HSE06 with spin–orbit coupling run on kesterite SnZnCuAgSe4 finished: intrinsic a-axis thermopower at 600 K = -457 μV K⁻¹, intrinsic a-axis thermopower at 900 K = -296 μV K⁻¹, Seebeck coefficient along c at zero doping and T = 600 K = -434 μV K⁻¹, Seebeck coefficient along c at zero doping and T = 900 K = -267 μV K⁻¹
r²SCAN run on schafarzikite-type ZnSb2O4 (remark: without LO-TO splitting) finished: top zone-centre optical mode = 740 cm⁻¹; vs measured: highest zone-centre phonon 676 cm⁻¹ (micro-Raman)
r²SCAN run on γ′-Fe4N in Pm-3m finished: average phonon frequency of the Fe atoms = 198 cm⁻¹, average phonon frequency of the N atoms = 613 cm⁻¹
r²SCAN+U run on NbFeBa2O6 in Fm-3m finished: one-dimensional rms displacement of Ba atoms at 0 K = 0.034 angstrom, one-dimensional rms displacement of Fe atoms at 0 K = 0.040 angstrom, one-dimensional rms displacement of Nb atoms at 0 K = 0.031 angstrom, one-dimensional rms displacement of O atoms at 0 K = 0.058 angstrom